Computed values

[PBE0@PBE] fluorite CdF2 (Fm-3m), -2% biaxial strain in the (111) plane: computed band gap = 5.8 eV [experimental value: unstrained CdF2 (Fm-3m): band gap = 8.0 eV (approximate)]
[DFT-PBE] Mn3NiP2 (#26): total magnetic moment per atom = 0.0 μB per atom
[PBE0@PBE] GeZr3O8 (#38): computed band gap = 4.8 eV
[GFN1-xTB (tight binding)] GaB7N8 (#44), at 1.5 GPa: cell volume per atom = 10 Å³/atom
[MACE-MPA-0 (machine-learned potential)] BaSnHf2O6 (#25) (remark: without LO-TO splitting): top zone-centre optical mode = 689 cm^-1
[SevenNet-l3i5 (machine-learned potential)] AlB2-type ScB2 (P6/mmm), -1% uniaxial strain along [11-20]: strain-induced change in total energy = 1.099 meV/atom, uniaxial stress (tension positive) = -3.516 GPa
[LAK] aluminium monotelluride (AlTe), 2D form: electron affinity (EA) = 3.1 eV
[DFT-PBE] Cd5Sn (#155), +2% (0001) biaxial strain: average DOS within approximately ±0.2 eV of the Fermi level = 0.447 states/eV per atom, mean biaxial stress (tension positive) = 1.056 GPa
[HSEsol] antimony tritelluride (Sb2Te3), 2D form, under an in-plane biaxial strain of -1.5%: E_vac − E_VBM = 5.2 eV
[DFT-r2SCAN] cubic monostrontium ruthenate, at 10 GPa: average DOS within approximately ±0.2 eV of the Fermi level = 0.225 states/eV per atom, spin polarization near the Fermi level = -65.09 %, maximum atom-resolved spin moment = 1.437 μ_B [experimental value: SrRuO3 (Pnma) at ambient pressure: ordered moment = 1.4 μB (for Ru, neutron powder diffraction)]
[DFT-PBE] delafossite copper(I) aluminate (#166): lowest q = 0 optical phonon frequency ν_opt (minus sign if imaginary) = 149.6 cm^-1, mean high-frequency relative permittivity = 5.511, n_∞ (orientational average) = 2.348, extraordinary minus ordinary refractive index = -0.308 [experimental value: electronic permittivity = 5.1 (single crystal, in the basal plane, fit to refractive-index dispersion from interference fringes)]
[PBE+D3(BJ)] CoSnH3 (Cmcm): formation energy per atom = 0.2 eV per atom
[DFT-PBE] Al2Ga2P3As (Pm), at 1.5 GPa (remark: doubtful): electron band mass = 0.26 m0
[DFT-PBE] CoCO3 (R-3c), spins alternating (0001) planes: lattice parameter a = 4.688 Å, unit-cell parameter c = 15.02 Å, crystal density = 4.145 g/cc, mean NN distance = 1.463 Å [experimental value: CoCO3 (cobalticalcite, R-3c): density = 4.2159 g/cm³ (X-ray); CoCO3 (cobaltocalcite, R-3c): a = 4.68 Å]
[DFT-PBE] Fe2GeSi (#187), +3% biaxial strain parallel to (0001), zero out-of-plane strain: average DOS within approximately ±0.4 eV of the Fermi level = 0.864 states/eV per atom, spin polarization near the Fermi level = -55.64 %, maximum atom-resolved spin moment = 1.226 μ_B
[Stillinger-Weber (force field)] CdZnS2 (#156), +2.4% (0001) biaxial strain: strain-induced change in total energy = 12.04 meV/atom, mean biaxial stress (tension positive) = 3.543 GPa